Computed values

formula & symmetry & measured & functional & theoretical band gap [eV] \\
\hline
monoclinic rubidium aluminum phosphide RbAlP & C2/m & - & DFT-HSE06 & 1.19 \\
cubic Lu$_2$O$_3$ & - & band gap = 5.79 eV (optical spectra) & G0W0 with spin-orbit coupling & 5.70 \\